DFT results

## MoSeTe (space group P-3m1), two-dimensional structure, 3 layers
LDA results
remark: doubtful
EA: 4.0 eV

## antifluorite magnesium germanide (111) (space group Fm-3m), 11.1 Å film
PBE results
EA: 2.8 eV

## rock-salt cesium chloride (001) (space group Fm-3m), 13.8 Å film
PBE results
EA: 1.1 eV

## Y$_{2}$Sc$_{3}$N$_{5}$ (100) (space group C2/m), 19.1 Å film
PBE results
EA: 3.0 eV

## cadmium telluride, thin film exposing the (110) face, about 9 Å thick, with S for the outermost Te
LDA results
EA: 4.6 eV

## SnGeSeTe (11-20) (space group R3m), 4.2 Å film
MS2 results
EA: 4.0 eV

## orthorhombic GeS (space group Pnma), sheet, 3 layers
HSE06@PBE results
EA: 3.2 eV
lab value: GeS (Pnma): electron affinity = 4.11 eV (photoemission ionisation energy minus band gap)

## GeSb$_{2}$Se$_{2}$Te$_{2}$, neutral tellurium vacancy (3-fold site) in a sheet, 28-atom cell
PBE results
remark: doubtful
EA: 4.2 eV

## rock-salt yttrium nitride (001) (space group Fm-3m), 4.9 Å film
RPBE results
EA: 2.0 eV

## zirconium oxysulfide (001) (space group P2$_{1}$3), 11.4 Å film
HSE06 results
EA: 2.4 eV

## ZrGeTe$_{4}$ (110) (space group Cmc2$_{1}$), 7.7 Å film
PBEsol results
EA: 4.2 eV

## SnSi$_{5}$ (010) (space group Imm2), 17.8 Å film, hydrogen-capped
PBEsol results
EA: 3.8 eV

## ε-gallium telluride, two-dimensional structure, 1 layer
LDA results
EA: 3.8 eV

## zinc-blende boron phosphide (110), 11.2 Å film
r²SCAN results
EA: 5.3 eV

## InAlN$_{2}$ (110) (space group I-42d), 10.0 Å film
HSE06 results
EA: 3.9 eV

## Sc$_{2}$SeTe$_{2}$, neutral selenium antisite on the tellurium site (6-fold site) in a sheet, 35-atom cell
PBE results
remark: doubtful
EA: 4.8 eV

## sodium carbide (110) (space group I4$_{1}$/acd), 9.5 Å film
PBE0@PBE results
EA: 0.9 eV

## SnGeS$_{4}$, two-dimensional structure
PBE+D3(BJ) results
EA: 5.7 eV

## rock-salt KCl (space group Fm-3m), (001) surface, 15.6 Å film
LDA results
EA: 1.4 eV
lab value: KCl (Fm-3m): electron affinity = 0.4 eV

## orthorhombic tridymite (SiO2) (space group C2221), (110) surface, 8.8 Å film
HSE06@PBE results
EA: 4.0 eV
lab value: SiO2 (amorphous): electron affinity = 0.9 eV (300 K, approximate)

## InGa2P2As (space group Imm2), (100) surface, 6.1 Å film
HSE06@PBE results
EA: 4.4 eV

## hafnium titanate (001) (space group P-42$_{1}$m), 12.3 Å film
PBE results
EA: 2.7 eV

## In$_{2}$NAs (11-20) (space group P3m1), 7.7 Å film
revPBE results
EA: 4.2 eV

## GaAl$_{2}$As$_{3}$, thin film exposing the (010) face, about 12 Å thick ({110} on the underlying cubic axes), with P for the outermost As
HSE06@PBE results
EA: 4.0 eV